Ce3FeInS7 (P63): calculated and measured properties

### Volume
| source | value | notes |
|---|---|---|
| measured | 22.76 Å³/atom | 173 K, diffraction |
| DFT (r2SCAN) | 23.11 Å³/atom | calculated |